First-principles data

MgHfO3 (space group R-3) was studied in r2SCAN meta-GGA, where its hole self-trapping energy equals 0.795 eV and its depth of the self-trapped hole's level equals 2.16 eV.
tetragonal V₇In (space group I4/mmm) was studied in r2SCAN meta-GGA, where its shear modulus equals 70 GPa and its Young's modulus equals 178 GPa.
Within r2SCAN meta-GGA, GdGa4 (space group Imma) is found to have a bulk modulus of 74 GPa.
rhombohedral CaPbSe₂ (space group R3̄m) was studied in r2SCAN+rVV10, where its net moment equals 0.00 μB per atom.
Within r2SCAN meta-GGA, SrGa4 (space group I4/mmm) is found to have a shear modulus of 30 GPa and a Young's modulus of 77 GPa.
SrCa5O6 (space group P-3m1) was studied in r2SCAN meta-GGA, where its energy of formation equals -3.17 eV per atom.
cubic palladium monosilicide (PdSi) (space group P2₁3) was studied in r2SCAN meta-GGA, where its volume equals 14.2 Å³ per atom. In experiments on PdSi (Pnma), the volume is 14.51 Å³/atom (diffraction).
Fe6CoGe (space group I4/mmm) was studied in r2SCAN meta-GGA, where its density equals 8.09 g/cm³, its energy above competing phases equals 36 meV/atom, its cohesive energy equals 4.64 eV/atom and its states at Fermi level equals 0.45 per eV per atom.